DFT results

We ran PBEsol on Al2NP (Pmc21) (-2% biaxial strain in the (010) plane) and found that its wavenumber of the lowest-lying optical phonon at the Brillouin zone centre (negative if imaginary) is 130.4 cm^-1, its lattice thermal conductivity at room temperature, averaged over x, y and z is 51.85 W m-1 K-1 and its average lattice thermal conductivity of the isotopically pure crystal at room temperature is 51.86 W m-1 K-1. When GaCuMg₂Se₄ (I4̄2m, No. 121) is calculated with LDA, the hole conductivity effective mass (directional harmonic mean) is 0.411 m_0. We ran HSE06 on ordered Cd₀.₅Hg₀.₅Se (P4/mmm, No. 123) and found that its volume is 23.3 Å^3/atom. When V₂Zr₄C₃ (P31m, No. 157) is calculated with HISS, the electronic density of states near the Fermi level (within about 0.2 eV) is 0.734 states/eV per atom. When MgGa4As4Se (R3m) is calculated with PBEsol+D3(BJ), the hole conductivity effective mass (directional harmonic mean) is 0.116 m_0. We ran HSE06+D3(BJ) on CN₂OS₂ (P2₁2₁2₁, No. 19) (at 1 GPa) and found that its theoretical minimum direct energy gap is 3.593 eV. We ran SevenNet-0 (machine-learned potential) on MgRbN₃O₆ (R3, No. 146) and found that its formation energy is -0.93 eV/atom. When CuSc2O (R3m) (-1.5% biaxial strain in the (0001) plane) is calculated with WC, the electronic density of states near the Fermi level (within about 0.2 eV) is 0.798 states/eV per atom and the Fermi velocity averaged over the Fermi surface is 2.243 10⁵ m/s. When trigonal potassium hexahydridosilicate is calculated with rMS-RPBEl, the formation energy is -0.13 eV/atom. When Sn₂V₆O (P3̄m1, No. 164) is calculated with MACE-MPA-0 (machine-learned potential) (remark: doubtful: it relaxed to a cell whose proportions differ from the given one's by over 8%; without LO-TO splitting), the top zone-centre optical mode is 548 cm^-1. When SnO₂ (tin(IV) oxide) (Pbca, No. 61) (+1% biaxial strain in the (001) plane) is calculated with r2SCAN+rVV10, the E_strain is 2.589 meV/atom and the mean in-plane stress σ_∥ (positive = tensile) is 3.447 GPa. We ran LDA on FeSi (Pm-3m) (+1% biaxial strain in the (110) plane) and found that its E_strain is 2.685 meV/atom and its mean in-plane stress σ_∥ (positive = tensile) is 4.328 GPa. We ran LDA on IrRh₃Mg₄ (R3̄m, No. 166) and found that its volume is 14.3 Å^3/atom. We ran TM on GaAuHf (F4̄3m, No. 216) and found that its hole conductivity effective mass (directional harmonic mean) is 0.709 m_0. We ran MACE-MPA-0 (machine-learned potential) on SrO₂ (strontium dioxide) (Immm, No. 71) and found that its wavenumber of the lowest-lying optical phonon at the Brillouin zone centre (negative if imaginary) is 184.4 cm^-1. We ran r2SCAN on Al₃CuNiRu (P4mm, No. 99) and found that its formation energy is -0.58 eV/atom. Experimentally, SnTe (Fm-3m) has a volume of 31.55 Å³/atom (diffraction). When rock-salt stannous telluride is calculated with PET-MAD-S 1.6 (machine-learned potential), the volume is 32.6 Å^3/atom. We ran revTPSS on TiW₃C₄ (Cmm2, No. 35) and found that its volume is 10.3 Å^3/atom. We ran rVV10 on PdSe₂Br₆ (P1̄, No. 2) (at 3 GPa) (remark: without LO-TO splitting) and found that its top zone-centre optical mode is 261 cm^-1. When MgAg2SiS4 (I-4) is calculated with HSE06, the theoretical energy band gap is 2.96 eV. We ran PBEsol on RuIrLa₄Ca₄ (I4/mmm, No. 139) (remark: doubtful: the cell and its end members may not have kept one structure) and found that its mixing energy relative to Ca₂La₂Ru and Ca₂La₂Ir in the P4/mmm structure is 8.619 meV/atom. Experiment gives unstrained CuCrO2 (R-3m) a band gap of 3.2 eV. We ran optPBE-vdW on CuCrO₂ (copper(I) chromite) (Cmcm, No. 63) (+3% uniaxial strain along [100]) and found that its theoretical energy band gap is 1.36 eV. We ran r2SCAN on SnCu₂SiS₄ (I4̄2m, No. 121) (on the lattice of Cu2CoSiS4) and found that its electronic density of states near the Fermi level (within about 0.2 eV) is 0.090 states/eV per atom. We ran SevenNet-0+D3(BJ) (machine-learned potential) on ScSr₂SbO₆ (R3̄, No. 148) and found that its formation energy is -2.86 eV/atom. When In₃SbTe₂ (indium antimony telluride) (Immm, No. 71) (at 1.5 GPa) is calculated with HISS+SOC, the theoretical energy band gap is 0.00 eV. We ran PBEsol on SnPdF₆ (R3̄, No. 148) (-0.75% biaxial strain in the (0001) plane) (remark: doubtful: two programs disagree under PBEsol) and found that its volume is 15.8 Å^3/atom. When Cu3Au-type Pt₃Ti is calculated with PET-OMat-S (machine-learned potential), the wavenumber of the lowest-lying optical phonon at the Brillouin zone centre (negative if imaginary) is 101.2 cm^-1. We ran LDA on SrSe (P63/mmc) and found that its modulus of rigidity (Hill average) is 28.39 GPa, its Hill Young's modulus E_H is 71.31 GPa, its stiffness matrix element C11 is 78.58 GPa, its stiffness matrix element C12 is 35.21 GPa and its stiffness matrix element C13 is 26.32 GPa. We ran vdW-DF-cx on La₂CdBaO₅ (Immm, No. 71) and found that its CBM effective mass is 0.81 m_0. We ran PBEsol on V₂Ta (I4/mmm, No. 139) and found that its electronic density of states near the Fermi level (within about 0.2 eV) is 1.431 states/eV per atom, its Fermi velocity averaged over the Fermi surface is 3.603 10⁵ m/s, its Drude ħω_p (rms average over x, y and z) is 6.251 eV, its free-carrier plasma energy in the ab plane is 6.781 eV, its c-axis Drude plasma frequency is 5.027 eV and its directionally averaged resistivity–mean free path product is 5.307 10⁻¹⁶ Ω m². We ran HISS on Cd₇Se₃Te₄ (R3m, No. 160) (on the lattice of Hg7Se3Te4) and found that its theoretical energy band gap is 1.34 eV. When Al₂LaMg (P4/mmm, No. 123) is calculated with HSE06, the theoretical energy band gap is 0.00 eV.